Computed values

We ran a Pourbaix diagram (r2SCAN, with tabulated energies of ions and oxides) on calcium scandium oxide in Pnma (pH: 7) and found that its energy above the Pourbaix hull at pH = 7 and E = 1.23 V is 0.19 eV/atom, its fraction of non-O, non-H atoms dissolved or released as gas at pH 7 and 1.23 V is 33 % and its volume of O-bearing solid corrosion products normalized to the volume of material consumed (pH 7, 1.23 V) is 0.7.

We ran the study of a defect (r2SCAN, against HSE06's band edges, with one trapped carrier's self-interaction removed) on Bi on Cd's site in Cd3BeS4 in I-42m and found that its defect formation enthalpy at mid-gap E_F under the growth conditions most favourable to the defect is 0.69 eV and its defect formation energy E_f (most stable site, E_F at mid-gap, growth conditions favoring the defect) is 0.69 eV.

We ran r2SCANh on Al₈BeIn₈O₃₂Zn₇ in Fmm2 and found that its enthalpy of formation is -2.3 eV/atom.

When Bi₂BrDyO₄ in P4/mmm is calculated with r2SCAN, the volume per atom is 17 Å3/atom. Measurements on it find a volume of 17.17 Å³/atom (diffraction).